Simulation summary

TiTaRhAl (P4mm) by r2SCAN meta-GGA (remark: without LO-TO splitting) -> highest zone-center phonon 307 cm⁻¹
zinc-blende InP (F-43m), +2% uniaxial strain along [111] by Vashishta (force field) (remark: without LO-TO splitting) -> highest zone-center phonon 315 cm⁻¹; vs lab value: InP (F-43m): highest zone-centre phonon = 304 cm⁻¹ (at room temperature, by Raman scattering, on a single crystal)
ZrHfN2 (P-6m2) by r2SCAN meta-GGA (remark: without LO-TO splitting) -> highest zone-center phonon 637 cm⁻¹
ZrTi2TaN4 (P4mm) by r2SCAN meta-GGA (remark: without LO-TO splitting) -> highest zone-center phonon 616 cm⁻¹
Ga3AlP4 (P-4m2) by PET-OMAD-S (machine-learned potential) (remark: without LO-TO splitting) -> highest zone-center phonon 445 cm⁻¹
GaBPSb (P3m1) by DFT (PBEsol) (remark: without LO-TO splitting) -> highest zone-center phonon 669 cm⁻¹
TiNbCu2 (P-6m2) by SevenNet-0 (machine-learned potential) (remark: without LO-TO splitting) -> highest zone-center phonon 230 cm⁻¹
palladium monosulfide (PdS) (P63/mmc), in the NiS lattice by DFT-LDA (remark: without LO-TO splitting) -> highest zone-center phonon 391 cm⁻¹; vs lab value: unstrained PdS (tetragonal PdS, P42/m): highest zone-centre phonon = 400.1 cm⁻¹ (ceramic, 10 K, Raman scattering)
otavite (CdCO3) (R-3c) by DFT (PBEsol) (remark: without LO-TO splitting) -> highest zone-center phonon 1389 cm⁻¹; vs lab value: highest zone-centre phonon = 1393 cm⁻¹ (powder, Raman at ambient conditions)
NaN3 (R-3m), at 6 GPa by DFT (PBEsol) (remark: without LO-TO splitting) -> highest zone-center phonon 2327 cm⁻¹
rocksalt hafnium(IV) carbide (Fm-3m) by DFT (PBEsol) (remark: without LO-TO splitting) -> highest zone-center phonon 450 cm⁻¹
antifluorite sodium monoxide, at a pressure of 10 GPa by DFT (PBEsol) (remark: without LO-TO splitting) -> highest zone-center phonon 376 cm⁻¹
AuCuAl (F-43m) by SevenNet-0 (machine-learned potential) (remark: without LO-TO splitting) -> highest zone-center phonon 231 cm⁻¹
wurtzite lithium iodide by DFT (PBEsol) (remark: without LO-TO splitting) -> highest zone-center phonon 313 cm⁻¹; vs lab value: LiI (Fm-3m): highest zone-centre phonon = 144 cm⁻¹ (film, far-infrared transmission)
NbMo (Cmme) by DFT (PBEsol) (remark: without LO-TO splitting) -> highest zone-center phonon 253 cm⁻¹
rocksalt titanium(IV) carbide by PET-OMAD-S (machine-learned potential) (remark: without LO-TO splitting) -> highest zone-center phonon 519 cm⁻¹
Ti2TaAl5 (P4/mmm) by r2SCAN meta-GGA (remark: without LO-TO splitting) -> highest zone-center phonon 342 cm⁻¹
B2 ruthenium monoaluminide (Pm-3m) by PW91 (remark: without LO-TO splitting) -> highest zone-center phonon 311 cm⁻¹
Rb3TaO8 (I-42m) by DFT (PBEsol) (remark: without LO-TO splitting) -> highest zone-center phonon 903 cm⁻¹; vs lab value: highest zone-centre phonon = 831 cm⁻¹ (powder, room-temperature Raman)
Ba2BeN2 (I4/mmm) by DFT (PBEsol) (remark: without LO-TO splitting) -> highest zone-center phonon 1181 cm⁻¹
In2AlP3 (Imm2) by DFT (PBEsol) (remark: without LO-TO splitting) -> highest zone-center phonon 418 cm⁻¹
rocksalt titanium(III) nitride (Fm-3m) by r2SCAN meta-GGA (remark: without LO-TO splitting) -> highest zone-center phonon 523 cm⁻¹
HfMoCP (P3m1) by DFT (PBEsol) (remark: without LO-TO splitting) -> highest zone-center phonon 599 cm⁻¹
rocksalt baria, at a pressure of 6 GPa by DFT (PBEsol) (remark: doubtful; without LO-TO splitting) -> highest zone-center phonon 117 cm⁻¹; vs lab value: BaO (Fm-3m) at ambient pressure: highest zone-centre phonon = 146 cm⁻¹ (infrared TO mode)
WMoN (R3m), in the TaMoN lattice by r2SCAN meta-GGA (remark: without LO-TO splitting) -> highest zone-center phonon 573 cm⁻¹
cubic zinc(II) sulfide, biaxially strained by -1.5% in the (001) plane by DFT (PBEsol) (remark: without LO-TO splitting) -> highest zone-center phonon 290 cm⁻¹; vs lab value: unstrained ZnS (F-43m): highest zone-centre phonon = 277 cm⁻¹ (Raman scattering at room temperature)
BaFe2P2 (I4/mmm) by PET-OMAD-S (machine-learned potential) (remark: without LO-TO splitting) -> highest zone-center phonon 419 cm⁻¹
rocksalt scandium monosulphide (Fm-3m), biaxially strained by +3% in the (111) plane by PET-MAD-S 1.6 (machine-learned potential) (remark: without LO-TO splitting) -> highest zone-center phonon 305 cm⁻¹
B2 MgY (Pm-3m) by r2SCAN meta-GGA (remark: without LO-TO splitting) -> highest zone-center phonon 229 cm⁻¹
PbFCl-type SrFCl by DFT (PBEsol) (remark: without LO-TO splitting) -> highest zone-center phonon 309 cm⁻¹
ScCu2Al (Fm-3m) by PET-OMAD-S (machine-learned potential) (remark: without LO-TO splitting) -> highest zone-center phonon 281 cm⁻¹
InGa2N3 (P3m1) by DFT (PBEsol) (remark: without LO-TO splitting) -> highest zone-center phonon 693 cm⁻¹